Calculated properties

With r²SCAN+U, we obtain for CuSiO3 (Cmcm) a mean atomic volume of 12 Å^3/atom. When CuSiO3 (R-3) is measured, the volume is 15.50 Å³/atom (diffraction).

With r2SCAN, we obtain for IrMnLa2N4 (Pnma) a magnetization M of 0.0 μ_B/atom.

Calculations on Bi4Te5 (C2/m) with r²SCAN+rVV10 yield an E_f of -0.2 eV/atom. When Bi4Te5 (P-3m1) is measured, the formation enthalpy is -149.2 kJ/mol (powder, 298 K, EMF of concentration cells).

Calculations on FeCrGe (P4/nmm) with r2SCAN yield a magnetization M of 0.0 μ_B/atom.

Calculations on Ti2RuO6 (P21/c) with r2SCAN yield a mean atomic volume of 10 Å^3/atom.

With r²SCAN+rVV10, we obtain for AuRuF7 (C2/m) a magnetization M of 0.0 μ_B/atom.

With r2SCAN, we obtain for WIn2N4 (Pmn21) (spin-restricted) a calculated Eg (direct) of 2.38 eV.

Calculations on Sn3InScCs2 (Pnma) with r2SCAN yield an E_f of -0.2 eV/atom.

Calculations on Ni9N (P312) with r2SCAN (remark: the magnetic order is undecided) yield a largest local moment of 0.84 μB, a magnetisation μ0M of 0.49 T, a modulus of the electron spin polarization P(EF) of 58 % and an energy gain of the FM state over the most stable alternative spin configuration of 0.0 meV per magnetic atom.

With r2SCAN, we obtain for the (10-12) surface of YSc2N3 (P-3m1) a surface energy per unit area of 1.2 J/m2.

With r²SCAN+rVV10, we obtain for NbAgSiS4 (P21/c) an E_f of -0.8 eV/atom.

With r2SCAN, we obtain for the (111) surface of ScAsS (Cmcm) a surface energy per unit area of 0.6 J/m2.

Calculations on BeHgO2 (P21) with r²SCAN+rVV10 yield a magnetization M of 0.0 μ_B/atom.

With r²SCAN+rVV10, we obtain for InLaSe3 (C2/m) a mean atomic volume of 29 Å^3/atom.

Calculations on BeCuO2 (P41212) with r²SCAN+U yield a mean atomic volume of 9 Å^3/atom.

With r2SCAN, we obtain for Y2Re3Mn3Al2B2 (Cm) a shear modulus of elasticity of 63 GPa and a modulus of elasticity in tension of 164 GPa.